Computed values

HSE06 gives KNaGa2Te4 [I422] (+2% uniaxial deformation along [110], cell otherwise fixed) a calculated Eg (direct) of 1.359 eV. HSEsol predicts that MgI2 [R-3m] (+3% biaxial strain in the (0001) plane, other dimensions held) has a calculated Eg (direct) of 4.299 eV. GW (G0W0 from PBE) gives Mg2CdZnO4 [Pm] a calculated Eg (direct) of 2.458 eV. HSE06@PBE gives CuAu-ordered Ga2PAs [P-4m2] (-3% (001) biaxial strain, out-of-plane dimension fixed) a calculated Eg (direct) of 2.076 eV. Experimentally, GaP0.5As0.5 (alloy, F-43m) has a smallest direct gap of 2.04 eV (polycrystal, 1e+17 carriers per cm³, 300 K, electroreflectance). HSE06@PBE gives Sr3Pb3Nb4S16 [C2/m] (at the lattice parameters of Ba3Pb3Nb4S16) a calculated Eg (direct) of 2.704 eV. GW (G0W0 from PBE) predicts that Ga3PAs2 [P3m1] has a calculated Eg (direct) of 1.639 eV. PBEsol gives PbCaSn2O6 [P4/mmm] (under 8 GPa) a calculated Eg (direct) of 3.173 eV. PBE predicts that Ti2SnO6 [C222] has a calculated Eg (direct) of 3.635 eV. PBE0@PBE gives RbH8InN4 [P4/n] (+1.5% biaxial strain in the (001) plane) a calculated Eg (direct) of 4.763 eV. PBE predicts that Ge3Si13 [Cm] (+1.6% biaxial strain in the (001) plane, other dimensions held) has a calculated Eg (direct) of 0.878 eV. HSE06@PBE gives MgO [F-43m] a calculated Eg (direct) of 5.049 eV. As measured, MgO (magnesia, Fm-3m) has a band gap of 7.8 eV. GW (G0W0 from PBE) predicts that ScAl3N4 [Pm-3m] has a calculated Eg (direct) of 3.586 eV. LDA gives Ba2MgCl4I2 [I4/mmm] (under 0.5 GPa) a calculated Eg (direct) of 3.384 eV. HSE06@PBE predicts that In3AlP2As2 [Pmm2] (biaxial ε∥ = -1.5%, (001) plane) has a calculated Eg (direct) of 1.035 eV. HSE06 gives YAl3In2N6 [P3m1] a calculated Eg (direct) of 2.783 eV. GW (G0W0 from PBE) predicts that InGaN2 [P3m1] has a calculated Eg (direct) of 0.954 eV. In the lab, In0.5Ga0.5N (alloy, wurtzite, P63mc) shows a band gap of 1.75 eV (film, 295 K, optical absorption). PBE predicts that GaAlN2 [R3m] (+3% biaxial strain in the (0001) plane) has a calculated Eg (direct) of 2.120 eV. HSE06@PBE gives GaAlAs2 [P3m1] a calculated Eg (direct) of 1.601 eV. HSE06 predicts that a sheet of MoSSe (-1% biaxial strain in its plane) has a calculated Eg (direct) of 2.172 eV. r2SCAN0 predicts that zinc-blende TiC has a calculated Eg (direct) of 1.975 eV. HSE06@PBE gives Pb2WMoO8 [I-4] (remark: doubtful: the step to a band edge, which was taken from another method's bands, may not hold here) a calculated Eg (direct) of 4.441 eV. GW (G0W0 from PBE) predicts that NaNbO3 [Amm2] has a calculated Eg (direct) of 4.526 eV. Experiment gives NaNbO3 (Pbcm) a smallest direct gap of 4.45 eV (295 K, spectroscopic ellipsometry). r²SCAN predicts that Mg2CrMoO8 [Amm2] (-2.25% uniaxial strain along [100]) has a calculated Eg (direct) of 3.003 eV. HSE06+D3(BJ) predicts that Na2CuCl3 [P-3m1] has a calculated Eg (direct) of 3.658 eV. HSE03 gives ZrTi3O8 [P2] a calculated Eg (direct) of 4.117 eV. PBEsol gives Cs2ZrBr3I3 [R3m] (biaxial ε∥ = +3%, (0001) plane) a calculated Eg (direct) of 2.043 eV. LDA+SOC predicts that antifluorite Mg2C has a calculated Eg (direct) of 1.570 eV. revPBE predicts that MgZn2O3 [I-4m2] (biaxial ε∥ = +1.2%, (001) plane) has a calculated Eg (direct) of 1.410 eV. When MgZn2O3 (alloy, P63mc) is measured, the band gap is 3.99 eV (film, optical transmission). PBEsol predicts that chalcopyrite ZnSnP2 [I-42d] (-3% axial strain in the [001] direction) has a calculated Eg (direct) of 0.749 eV. As measured, ZnSnP2 (chalcopyrite, I-42d) has a band gap of 1.45 eV (300 K, direct, undoped). PBEsol0 predicts that K2NaNb3O9 [P3m1] has a calculated Eg (direct) of 4.675 eV. PBE predicts that Ba2InNbO6 [P4/mmm] (biaxial ε∥ = +1%, (001) plane) has a calculated Eg (direct) of 1.439 eV. PBE predicts that BaAl2Te4 [I422] has a calculated Eg (direct) of 1.688 eV.